Cs2SnCl4Br2 [I4/mmm] was studied in DFT-PBEsol (remark: doubtful), where its harmonic average of the effective mass of holes over crystal directions equals 1.314 mₑ.
RbLiCd$_3$O$_4$ [Cm, #8] was studied in DFT-PBEsol, where its harmonic average of the effective mass of holes over crystal directions equals 0.734 mₑ, its Voigt–Reuss–Hill shear modulus equals 26.31 GPa, its modulus of elasticity (Hill average) equals 70.55 GPa, its VRH Poisson's ratio equals 0.341 and its aggregate compressional wave velocity V$_P$ equals 4.275 km s⁻¹.
BaSrTi$_2$Sn$_4$O$_{12}$ [I4mm, #107] was studied in DFT-PBEsol, where its harmonic average of the effective mass of holes over crystal directions equals 0.864 mₑ.
W$_2$SO$_5$ [P4mm, #99] was studied in DFT-r2SCAN, where its harmonic average of the effective mass of holes over crystal directions equals 1.320 mₑ, its Voigt–Reuss–Hill shear modulus equals 39.98 GPa, its modulus of elasticity (Hill average) equals 96.07 GPa and its VRH Poisson's ratio equals 0.202.
Within DFT-r2SCAN, Na3Ba2CaSb2Bi [Amm2] is found to have a harmonic average of the effective mass of holes over crystal directions of 0.332 mₑ and a mixing energy relative to Na$_3$Ba$_3$Sb$_2$Bi and Na$_3$Ca$_3$Sb$_2$Bi in the P$\bar{6}$2m structure of 4.090 meV/atom.
MgCd$_3$Zn$_2$Te$_3$Se$_3$ [Cm, #8] was studied in DFT-r2SCAN, where its harmonic average of the effective mass of holes over crystal directions equals 0.331 mₑ and its mixing energy relative to MgCd$_3$Zn$_2$Se$_6$ and MgCd$_3$Zn$_2$Te$_6$ in the Cm structure equals 14.88 meV/atom.
Within DFT-r2SCAN, PbHg$_4$Se$_5$ [Imm2, #44] is found to have a harmonic average of the effective mass of holes over crystal directions of 1.792 mₑ.
A sheet of TiSnPtS6 [R3] (4 layers) was studied in rVV10, where its harmonic average of the effective mass of holes over crystal directions equals 2.673 mₑ.
A sheet of MoSSe [R3m] (2 layers) was studied in optB88-vdW, where its harmonic average of the effective mass of holes over crystal directions equals 0.800 mₑ.
Rb2Tl3AgO2S [Pmm2] was studied in DFT-r2SCAN (remark: doubtful: the gap is so narrow that the bands may be inverted), where its harmonic average of the effective mass of holes over crystal directions equals 0.407 mₑ.
Within r2SCAN+rVV10, Sc$_4$SeS$_3$Te$_2$ [Cm, #8] is found to have a harmonic average of the effective mass of holes over crystal directions of 0.510 mₑ and a mixing energy relative to Sc$_2$Se$_2$Te and Sc$_2$S$_2$Te in the R3m structure of 4.956 meV/atom.
Within DFT-PBEsol, Zn2Si2PSb2As [C2] is found to have a harmonic average of the effective mass of holes over crystal directions of 0.131 mₑ, a Voigt–Reuss–Hill shear modulus of 38.09 GPa, a modulus of elasticity (Hill average) of 96.16 GPa, a highest Γ-point phonon frequency of the simulation cell of 421.2 cm^-1, a mixing energy relative to Zn$_2$Si$_2$PAs$_3$ and Zn$_2$Si$_2$PSb$_3$ in the C2 structure of 30.61 meV/atom and a VRH Poisson's ratio of 0.262.
KNaCu$_2$S$_2$ [Imm2, #44] was studied in DFT-PBEsol (remark: doubtful: the gap is so narrow that the bands may be inverted), where its harmonic average of the effective mass of holes over crystal directions equals 0.181 mₑ.
rubidium hexaiodostannate (Rb$_2$SnI$_6$) [P2$_1$/c, #14] was studied in PBEsol+D3(BJ) (remark: doubtful: it relaxed to a cell whose proportions differ from the given one's by over 8%), where its harmonic average of the effective mass of holes over crystal directions equals 0.445 mₑ.
Ba$_2$Ca$_2$SbBiS [I4mm, #107] was studied in r2SCAN+SOC, where its harmonic average of the effective mass of holes over crystal directions equals 0.190 mₑ.
Ba$_3$RaF$_8$ [Pm$\bar{3}$m, #221] was studied in r2SCAN+D3(BJ), where its harmonic average of the effective mass of holes over crystal directions equals 2.993 mₑ, its highest Γ-point phonon frequency of the simulation cell equals 320.3 cm^-1 and its mixing energy relative to RaF$_2$ and BaF$_2$ in the Fm$\bar{3}$m structure equals 2.437 meV/atom.
digallium pentatelluride (Ga$_2$Te$_5$) [C2/m, #12] was studied in rVV10, where its harmonic average of the effective mass of holes over crystal directions equals 0.259 mₑ, its Voigt–Reuss–Hill shear modulus equals 13.13 GPa, its modulus of elasticity (Hill average) equals 33.03 GPa, its highest Γ-point phonon frequency of the simulation cell equals 226.1 cm^-1 and its VRH Poisson's ratio equals 0.258.
Within DFT-PBEsol, TlHgInBr$_6$ [P312, #149] is found to have a harmonic average of the effective mass of holes over crystal directions of 0.754 mₑ, a Voigt–Reuss–Hill shear modulus of 5.05 GPa, a modulus of elasticity (Hill average) of 13.85 GPa, a C$_{11}$ of 34.10 GPa, a C$_{12}$ of 21.27 GPa and a C$_{13}$ of 13.38 GPa.
FrCsKNbO$_4$ [I$\bar{4}$, #82] was studied in TASK (remark: doubtful), where its harmonic average of the effective mass of holes over crystal directions equals 7.611 mₑ.
Within DFT-PBEsol, Fr$_4$Mg$_2$Se$_3$S [Cm, #8] is found to have a harmonic average of the effective mass of holes over crystal directions of 1.263 mₑ and a mixing energy relative to Fr$_2$MgS$_2$ and Fr$_2$MgSe$_2$ in the Ibam structure of 1.304 meV/atom.
Within HSE06+D3(BJ), copper sulfate (CuSO$_4$) [P2$_1$/m, #11] (remark: not the ground state) is found to have a harmonic average of the effective mass of holes over crystal directions of 2.105 mₑ and a highest spin magnetic moment among all atomic sites of 0.753 Bohr magnetons. In the lab, CuSO4 (Pnma) shows an ordered moment of 1 μB (powder, for Cu, neutron diffraction).
BaMgBiF [P4/nmm] was studied in DFT (LDA), where its harmonic average of the effective mass of holes over crystal directions equals 0.310 mₑ.
CaZrO3 [Cmcm] was studied in r2SCAN+D3(BJ), where its harmonic average of the effective mass of holes over crystal directions equals 0.990 mₑ.
Pb$_2$Sn$_2$Se$_3$Te [Amm2, #38] was studied in TASK, where its harmonic average of the effective mass of holes over crystal directions equals 0.131 mₑ.
SrCaWO$_5$ [P1, #1] was studied in DFT-PBEsol (remark: doubtful), where its harmonic average of the effective mass of holes over crystal directions equals 2.749 mₑ.
Within TASK, a sheet of SbSeCl [R-3m] (3 layers) is found to have a harmonic average of the effective mass of holes over crystal directions of 3.043 mₑ.
Within DFT (LDA), Cs$_2$TiF$_4$Cl$_2$ [C2/m, #12] (remark: doubtful) is found to have a harmonic average of the effective mass of holes over crystal directions of 3.781 mₑ.
Ba$_2$UMnS$_4$O$_2$ [I4/mmm, #139] was studied in PBEsol+SOC (remark: doubtful: the gap is so narrow that the bands may be inverted), where its harmonic average of the effective mass of holes over crystal directions equals 2.543 mₑ.
Within WC, Cd4At7Cl [P1] is found to have a harmonic average of the effective mass of holes over crystal directions of 0.419 mₑ.
InSiS3 [P-31m] was studied in r2SCAN+D3(BJ), where its harmonic average of the effective mass of holes over crystal directions equals 1.643 mₑ.
Mg$_2$HgZnSeS$_3$ [Cm, #8] was studied in DFT-PBEsol, where its harmonic average of the effective mass of holes over crystal directions equals 0.393 mₑ, its Voigt–Reuss–Hill shear modulus equals 19.60 GPa, its modulus of elasticity (Hill average) equals 53.04 GPa, its highest Γ-point phonon frequency of the simulation cell equals 345.4 cm^-1, its mixing energy relative to Mg$_2$HgZnSe$_4$ and Mg$_2$HgZnS$_4$ in the I$\bar{4}$2m structure equals 3.498 meV/atom and its VRH Poisson's ratio equals 0.353.
Rb$_2$CdZn$_2$S$_4$ [C2/m, #12] was studied in r2SCAN+D4 (remark: doubtful), where its harmonic average of the effective mass of holes over crystal directions equals 0.973 mₑ.